First-principles data

| crystal | symmetry | case | experimental value | method | calculated VBM–CBM gap [eV] |
|---|---|---|---|---|---|
| GeBi4Te7 | P-3m1 | -1.5% isotropic strain within the (0001) plane | unstrained GeBi4Te7 (P-3m1): band gap 0.22 eV (0 K, intrinsic conductivity against temperature) | HSE03 | 0.75 |